Compound; Space group; Case; Method; Remark; Result; experiment
Cr3BO6; Pnma; -; r²SCAN; -; volume 9 Å³/atom; volume 9.14 Å³/atom (diffraction)
In2TeS2; I4_1md; (211) surface; r2SCAN+rVV10; may be polar; surface energy 0.6 J/m2; -
CuBe2GaTe4; I-42m; -; r2SCAN+rVV10; -; bulk modulus 60 GPa; -
NbVGeC; P-3m1; (0001) surface; r²SCAN; -; surface energy 2.3 J/m2; -
ZnAlSbTe; Pmn21; temperature: 300, grain: 20; HSE06; -; "lattice thermal conductivity in its best direction at 300 K by the Boltzmann equation in HSE06 14.54 W/(m K); mean lattice thermal conductivity with one isotope of each element at 300 K by the Boltzmann equation in HSE06 14.21 W/(m K); share of the heat-carrying phonons' scattering that is by four-phonon collisions at 300 K by the Boltzmann equation in HSE06 13.7 %; free path beyond which half of the heat is carried at 300 K by the Boltzmann equation in HSE06 216.6 nm; lattice thermal conductivity along a at 300 K by the Boltzmann equation in HSE06 14.54 W/(m K); lattice thermal conductivity along b at 300 K by the Boltzmann equation in HSE06 13.32 W/(m K)"; -
Cu5As2; Ibam; -; the RPA on formation and cohesion (on r2SCAN's orbitals); from grey As; formation energy by the RPA 0.00 eV per atom; -
Sc2TaCo3; Cmmm; -; r²SCAN; -; net magnetic moment 0.4 μB/atom; -
ScCu4Si2; P4_2/mnm; -; r2SCAN, with independent particles; -; "film's extinction coefficient k at 365 nm 2.39; film's refractive index n at 365 nm 2.48"; -